Computed values

1. silver antimonide (Ag$_3$Sb) (space group Pm$\bar{3}$m): DFT-LDA density of states within about 0.2 eV of the Fermi level 0.296 states/eV per atom
2. Sb$_3$InS$_3$Se$_3$ (space group R3m): r²SCAN+D4 hole mass (harmonic mean over directions) 0.477 m_e
3. scandium aluminum carbide (ScAl$_3$C$_3$) (space group P6$_3$/mmc), under biaxial strain of +2.25% in the (0001) plane, other dimensions fixed: DFT (PBEsol) energy relative to the unstrained cell 15.67 meV/atom, mean in-plane stress, positive in tension 9.874 GPa
4. ScBSb$_2$ (space group P3m1): MACE-MPA-0 (machine-learned potential) (remark: doubtful: it relaxed to a cell whose proportions differ from the given one's by over 8%) formation energy 0.10 eV/atom
5. lanthanum scandium gallium oxide (La$_2$ScGaO$_6$) (space group Fm$\bar{3}$m), under an applied pressure of 20 GPa: MACE-MPA-0 (machine-learned potential) volume 11.5 Å³/atom
6. zirconium tantalum telluride (ZrTaTe$_4$) (space group P$\bar{3}$m1), +0.75% uniaxial strain parallel to [11$\bar{2}$0]: rev-vdW-DF2 volume 28.2 Å³/atom
7. Bi$_5$SbSeTe$_8$, sheet: r2SCAN meta-GGA electron affinity 4.36 eV
8. ordered Ba$_{0.5}$Sr$_{0.5}$ZrO$_3$ (space group P4/mmm), under an applied pressure of 6 GPa: DFT (PBE) change in volume -3.603 %
9. Pt8Ge3Si5 (space group Pm), +1% biaxial strain in the (001) plane: SevenNet-l3i5 (machine-learned potential) energy relative to the unstrained cell 1.148 meV/atom, mean in-plane stress, positive in tension 1.148 GPa
10. magnesium zinc oxide (Mg$_2$ZnO$_3$) (space group I4/mmm), +1.6% uniaxial strain parallel to [100]: PBE0@PBE calculated smallest direct gap 5.644 eV
11. ordered Hf$_{0.5}$Zr$_{0.5}$I$_2$Cl$_2$ (space group P2), lattice fixed to that of HfZrBr$_4$Cl$_4$: GLLB-SC (remark: doubtful) hole mass (harmonic mean over directions) 0.753 m_e
12. ScBiSe$_2$Te (space group R3m): PBE+D3(BJ) calculated smallest direct gap 0.580 eV
13. C15 CsBi$_2$: PET-OMat-S (machine-learned potential) longitudinal speed of sound in a polycrystal 2.509 km/s, transverse speed of sound in a polycrystal 1.329 km/s, elastic Debye temperature 129.7 K [measured: Debye temperature = 123 K (single crystal, calorimetric, low-temperature specific heat)]
14. CdAc4HgGe2 (space group R-3m): r2SCAN meta-GGA calculated band gap 0.00 eV
15. gallium niobium carbide (GaNbC$_2$) (space group P6$_3$mc): PBE0 calculated smallest direct gap 2.352 eV
16. Sn$_3$P$_2$S$_3$ (space group P$\bar{6}$2m): DFT (PBE) density of states within about 0.2 eV of the Fermi level 0.502 states/eV per atom
17. ordered CuS$_{0.5}$Se$_{0.5}$ (space group P4mm): r2SCAN meta-GGA density of states within about 0.2 eV of the Fermi level 0.729 states/eV per atom, mean Fermi velocity 4.068 10⁵ m/s
18. cobalt nickel silicide (Co$_2$Ni$_3$Si$_{10}$) (space group Immm): DFT (PBEsol) formation energy -0.55 eV/atom
19. rubidium iron fluoride (RbFeF$_4$) (space group P4/mmm), +2% equibiaxial strain in (001): r2SCAN meta-GGA energy relative to the unstrained cell 6.131 meV/atom, mean in-plane stress, positive in tension 2.910 GPa
20. Pb$_2$CGe (space group P3m1): PET-OMat-S (machine-learned potential) formation energy 0.98 eV/atom
21. PtNiSi2 (space group Cc): DFT (PBEsol) (remark: doubtful: it includes the strain energy of another functional's geometry) formation energy -0.65 eV/atom
22. Zn3SSeTe (space group P3m1), -0.75% biaxial strain in the (0001) plane: DFT (PBE) (remark: doubtful: the gap is so narrow that the bands may be inverted) hole mass (harmonic mean over directions) 0.205 m_e
23. Hf$_3$CN$_2$ (space group P$\bar{3}$m1), -1.6% equibiaxial strain in (0001): DFT (PBE) volume 11.8 Å³/atom
24. gallium aluminum antimonide (GaAl$_2$Sb$_3$) (space group Cc): DFT-LDA (remark: doubtful: it includes the strain energy of another functional's geometry) formation energy -0.14 eV/atom